We ran PET-OMAD-S (machine-learned potential) on Ti3Pt (Pm-3n) and found that its volume is 15 Å³/atom. Measurements on it find a volume of 15.91 Å³/atom (diffraction).

When NbOClBr₂ (C2) is calculated with rVV10, the volume is 25 Å³/atom.